Simulation summary

Formula  Space group  System  measured  Functional  Remark  Result
TiNbSi4  Amm2  -  -  MACE-MPA-0 (machine-learned potential)  -  G_Hill 91.86 GPa; E_Hill 231.0 GPa
ZrOSe(100) slab  P4/nmm  5.5 Å thin film  -  DFT-PBE  -  EA 3.98 eV
Al2NP(11-20) slab  R3m  7.0 Å thin film  -  DFT-PBE  -  E_vac − E_VBM 5.29 eV
CrFeTe2(11-20) slab  P-3m1  6.0 Å thin film  -  RPBE  -  density of states within about 0.2 eV of the Fermi energy 0.881 states/eV per atom; spin polarisation near the Fermi level -38.53 %; largest local magnetic moment (spin contribution) 2.983 μ_B
TiRu2Al  P4/mmm  neutral Ru vacancy defect, cell size N_atoms = 32  -  DFT-PBEsol  doubtful  density of states within about 0.4 eV of the Fermi energy 0.537 states/eV per atom
Sc2O3  R-3c  -  Sc2O3 (Ia-3): bulk modulus 189 GPa (powder, equation of state)  DFT (r2SCAN)  -  bulk modulus B0 190 GPa
AgCu2Sn  P-6m2  -  -  DFT (r2SCAN)  -  density of states within about 0.2 eV of the Fermi energy 0.396 states/eV per atom; average Fermi velocity 9.876 10⁵ m/s
ZrVSi2(100) slab  Pmn21  7.3 Å thin film  -  WC  -  density of states within about 0.2 eV of the Fermi energy 0.846 states/eV per atom
Hf2ZrSe6  P-31m  two-dimensional crystal, 2L  -  DFT (LDA)  -  EA 5.39 eV
TiWN(11-20) slab  P3m1  7.5 Å thin film  -  SevenNet-0 (machine-learned potential)  -  surface formation energy 2.41 J/m2
GaAlNP  Pmm2  neutral N vacancy defect, cell size N_atoms = 32  -  DFT-PBE  -  density of states within about 0.4 eV of the Fermi energy 0.107 states/eV per atom
rock salt ZnO(001) slab  Fm-3m  10.8 Å thin film  -  DFT (LDA)  doubtful: it includes the strain energy of another functional's geometry  surface formation energy 1.05 J/m2
TaMo  Cmmm  -  -  DFT-PBE  -  lattice parameter along the a axis 3.233 angstrom; unit-cell edge length b 4.674 angstrom; c 4.472 angstrom; mass per unit volume 13.61 g cm⁻³; avg. NN distance rNN 2.759 angstrom; minimum interatomic distance 2.759 angstrom
B2 LuAu(110) slab  -  14.8 Å thin film  -  LDA (VWN)  doubtful: it includes the strain energy of another functional's geometry  surface formation energy 1.29 J/m2
wurtzite CdO  -  neutral Cd vacancy defect, Cd-rich chemical potentials, 36 atoms per supercell, biaxial ε∥ = -1% in (0001)  -  SevenNet-l3i5 (machine-learned potential)  -  energy of formation 3.94 eV
BAs  P3m1  -  -  rev-vdW-DF2  doubtful  harmonic average of the effective mass of holes over crystal directions 0.283 m₀